First-principles data

2H-VTe2 (P63/mmc) / HSE06+D3(BJ) / volume 23.5 Å³/atom; vs measured: VTe2 (C2/m): volume 24.47 Å³/atom (diffraction)
CuGaC4N4 (P-43m, #215), +1.5% uniaxial strain along [111] / HSE06+BSE / binding energy of the lowest direct exciton 1.715 eV / energy of the lowest bright exciton 3.143 eV / refractive index at 589 nm with excitons 1.889
ZnCdS2 (P-4m2) / TPSS / energy of mixing from ZnS and CdS in the F-43m structure 17.18 meV/atom
ScIn2AlN4 (P2/m) / TASK / mean electron mass 0.21 m_e
MnFe3Ni2Ge2 (Fmmm, #69) / DFT-r2SCAN / energy of formation -0.14 eV/atom
Mo3Ni (Pm-3n, #223) / r2SCAN+rVV10 / energy of formation 0.07 eV/atom
Zn3LaAl8 (P3m1, #156) / DFT (LDA) (remark: doubtful: it includes the strain energy of another functional's geometry) / energy of formation 0.05 eV/atom
PbPtS3Se (C2/m, #12), on the lattice of SnPtS3Se / DFT-HSE06 / theoretical band gap 0.61 eV
MgTiCu4In2 (P4/mmm, #123) / OFR2 / energy of formation -0.12 eV/atom
ZrSn2O6 (P-31m, #162) / DFT-PBEsol / bulk modulus 193 GPa
LaZrSbO6 (P312, #149) / DFT-PBEsol (remark: without LO-TO splitting) / top optical phonon 635 cm-1
TaNbRu4Ni2 (I4/mmm, #139) / DFT-PBEsol / energy of formation -0.24 eV/atom
BaO2 (Immm, #71) / DFT-r2SCAN / mean electronic relative permittivity 3.208 / long-wavelength refractive index (mean over directions) 1.791; vs measured: BaO2 (I4/mmm): refractive index 1.775 (at 589 nm, middle principal value)
AlB3As2P2 (Fmm2, #42) / DFT-HSE06 / volume 14.6 Å³/atom
BaRh3Al2 (P6/mmm, #191), on the lattice of BaRh3Sn2 / HISS / theoretical band gap 0.00 eV
AgPtCu (P4/nmm, #129), on the lattice of CoPtCu / DFT-r2SCAN / lowest optical phonon at the zone centre (negative if imaginary) 82.75 cm⁻¹